rock salt HfN (Fm-3m) ((111) biaxial strain, ε = +1.2%) was studied in PBE, where its V/N equals 12 Å^3/atom. As measured, unstrained HfN (Fm-3m) has a volume of 11.53 Å³/atom (diffraction). Within SCAN, Sr2AlNbO6 (strontium aluminum niobium oxide) (P4/mmm) (remark: doubtful: it includes the strain energy of another functional's geometry) is found to have a formation energy from the elements of -3.2 eV atom⁻¹. MgTi2O4 (Fd-3m) (+2% biaxial strain in the (001) plane) was studied in r2SCAN+rVV10, where its net magnetization equals 0.3 μB per atom. Within revPBE, Ni (Fm-3m) is found to have a net magnetization of 0.7 μB per atom. Experimentally, it has a saturation moment per atom of 0.6 μB (bulk value). Within PBEsol, alpha-LiBO2 (4 GPa) is found to have a theoretical minimum direct energy gap of 6.074 eV. In experiments on LiBO2 (P21/c) at ambient pressure, the optical gap is 7.56 eV (vacuum-UV transmission cutoff). Within rVV10, Sc3RuIr2P3 (scandium ruthenium iridium phosphide) (Amm2) ((010) biaxial strain, ε = +2%) is found to have an electronic density of states near the Fermi level (within about 0.2 eV) of 0.511 states/eV per atom. A sheet of VSe2 was studied in MACE-MPA-0 (machine-learned potential), where its mean in-plane stiffness (2D Young's modulus) equals 56.73 N/m. Ba3Al2Si2 (barium aluminum silicide) (Immm) was studied in PBEsol, where its distance from Si to its farthest first-shell neighbor equals 2.524 Å. SnPbSi6 (tin lead silicide) (P-42m) was studied in SevenNet-l3i5 (machine-learned potential), where its V/N equals 25 Å^3/atom. Within PET-OMAD-S (machine-learned potential), ZrIn2N2S2 (P-6m2) is found to have a lowest optical-branch frequency at the BZ center (negative for an imaginary mode) of -203.6 cm⁻¹. AgPbAs (silver lead arsenide) (P4_2/mmc) (1.5 GPa) was studied in PBEsol (remark: without LO-TO splitting), where its maximum zone-center phonon frequency (no LO-TO splitting) equals 288 cm⁻¹. Within PBE, Si2P2O (Cmc2_1) ((001) biaxial strain, ε = -2%) is found to have a distance from O to its farthest first-shell neighbor of 1.681 Å and a lattice strain Δd/d0 of the (001) planes of 0.332 %.